Q: What does PBEsol give for ordered Hf<sub>0.5</sub>Ti<sub>0.5</sub>O<sub>2</sub> in Cmmm?
A: The compression modulus is 230 GPa.
Experimentally, Hf0.5Ti0.5O2 (columbite-type (alpha-PbO2), disordered cations, Pbcn) has a bulk modulus of 147 GPa (ceramic, 300 K, high-pressure x-ray diffraction).

Task: estimate the vdW-DF-cx result for CI<sub>2</sub>La<sub>2</sub> in P-3m1.
Answer: compression modulus 32 GPa

Q: What does PBEsol give for NiAg<sub>6</sub>Al intermetallic in P4/mmm?
A: The compression modulus is 128 GPa.

Task: estimate the PBEsol result for ordered Mg<sub>0.5</sub>Cd<sub>0.5</sub>Te in P-3m1.
Answer: compression modulus 52 GPa

Q: What does rVV10 give for PtSe<sub>2</sub>Te<sub>2</sub>V in P-3m1 (in the unit cell of TaPtSe<sub>2</sub>Te<sub>2</sub>)?
A: The compression modulus is 29 GPa.

Task: estimate the MACE-MPA-0 (machine-learned potential) result for the neptunium antimonide NpSb in Fm-3m.
Answer: compression modulus 57 GPa

Task: estimate the PET-OMAD-S (machine-learned potential) result for the tantalum niobium tungsten carbide Ta<sub>3</sub>NbW<sub>2</sub>C<sub>3</sub> in P3m1 (ordered, space group P3m1, 12% unlike pairs).
Answer: compression modulus 249 GPa

Q: What does PBEsol give for the hafnium manganese rhodium germanide HfMnRhGe in F-43m?
A: The compression modulus is 211 GPa.

Q: What does PBEsol give for Pb3CdSe4 in R-3m?
A: The compression modulus is 58 GPa.

Q: What does PBEsol give for the indium bismuth antimonide In<sub>4</sub>Bi<sub>3</sub>Sb in I4mm?
A: The compression modulus is 41 GPa.

Task: estimate the r2SCAN result for CaMgAl<sub>4</sub> intermetallic in F-43m.
Answer: compression modulus 64 GPa

Task: estimate the PET-OMAD-S (machine-learned potential) result for Ge<sub>2</sub>Si<sub>5</sub>Sn<sub>7</sub> in R3m.
Answer: compression modulus 54 GPa

Task: estimate the EAM (force field) result for TiAu<sub>6</sub>Ag intermetallic in C2/m.
Answer: compression modulus 148 GPa

Task: estimate the HSE06 result for Sc<sub>3</sub>Ir<sub>2</sub>Cd<sub>3</sub> intermetallic in P-62m.
Answer: compression modulus 105 GPa

Task: estimate the PBEsol result for ordered Mg<sub>0.5</sub>Cd<sub>0.5</sub>S in P4/mmm.
Answer: compression modulus 83 GPa

Q: What does PET-OMAD-S (machine-learned potential) give for Zr4SiN5 in R-3m?
A: The compression modulus is 245 GPa.

Q: What does HSE06 give for MgSc2SiSe6 in R-3?
A: The compression modulus is 53 GPa.

Task: estimate the rVV10 result for the iron palladium arsenide FePdAs in P4/nmm.
Answer: compression modulus 148 GPa

Task: estimate the PET-OMat-S (machine-learned potential) result for Mn2RuGa3 in P4/mmm (remark: doubtful: it relaxed to a cell whose proportions differ from the given one's by over 8%).
Answer: compression modulus 114 GPa

Q: What does PET-OMat-S (machine-learned potential) give for TiPt3Au2 in Cmmm?
A: The compression modulus is 194 GPa.

Task: estimate the MACE-MPA-0 (machine-learned potential) result for Ba<sub>3</sub>O<sub>2</sub>P<sub>2</sub>S<sub>6</sub> in P-3m1.
Answer: compression modulus 34 GPa

Task: estimate the HSE06 result for ordered Hf<sub>0.5</sub>Ti<sub>0.5</sub>As<sub>0.5</sub>Sb<sub>0.5</sub> in P6<sub>3</sub>mc.
Answer: compression modulus 97 GPa

Q: What does PBEsol+U+D3(BJ) give for the lanthanum potassium fluoride LaKF<sub>4</sub> in P4/mmm (in the unit cell of LaAgF<sub>4</sub>)?
A: The compression modulus is 84 GPa.

Q: What does PBEsol give for the cesium vanadium nitride CsVN<sub>2</sub> in Fd-3m?
A: The compression modulus is 113 GPa.

Task: estimate the HSE06 result for Ni2AgSb in P4/mmm.
Answer: compression modulus 140 GPa

Q: What does PBEsol give for Sr<sub>5</sub>Cd intermetallic in P4/mmm?
A: The compression modulus is 15 GPa.

Task: estimate the SevenNet-0 (machine-learned potential) result for the zinc chromium nickel oxide Zn<sub>5</sub>CrNi<sub>2</sub>O<sub>8</sub> in P4/mmm.
Answer: compression modulus 164 GPa

Q: What does PBEsol give for the barium zirconium hafnium oxide BaZrHf<sub>2</sub>O<sub>7</sub> in C2?
A: The compression modulus is 153 GPa.

Q: What does MACE-MPA-0 (machine-learned potential) give for the strontium rhodium manganese nitride Sr<sub>2</sub>RhMnN in P4/mmm?
A: The compression modulus is 50 GPa.

Task: estimate the r²SCAN+D3(BJ) result for C<sub>7</sub>H<sub>8</sub>N<sub>4</sub>Se in P2<sub>1</sub>.
Answer: compression modulus 11 GPa

Task: estimate the PET-OMat-S (machine-learned potential) result for the sodium gallium iodide Na<sub>4</sub>GaI<sub>5</sub> in C2/m.
Answer: compression modulus 16 GPa

Task: estimate the PET-OMAD-S (machine-learned potential) result for HgCd2Te3 in Imm2.
Answer: compression modulus 40 GPa